[PBE] RbScCl3 (P6_3/mmc, no. 194): volume per atom = 28.6 Å³ per atom
[r²SCAN] SrZrO3 (P4/mbm): volume per atom = 14.0 Å³ per atom [observed: SrZrO3 (Pnma): volume 13.79 Å³/atom (diffraction)]
[r²SCAN] CuFeS2 (Pmc21): volume per atom = 18.0 Å³ per atom [observed: CuFeS2 (I-42d): volume 18.22 Å³/atom (diffraction)]
[r²SCAN+rVV10] CaAgAs (P-62m, no. 189): volume per atom = 21.1 Å³ per atom [observed: volume 21.32 Å³/atom (diffraction)]